Within DFT-PBE, NaW₂P₃ (P6₃/mmc) is found to have a mean atomic volume of 17 Å3/atom.
rock-salt LaSe (Fm-3m) was studied in r²SCAN+rVV10, where its mean atomic volume equals 28 Å3/atom. Experimentally, it has a volume of 27.82 Å³/atom (diffraction).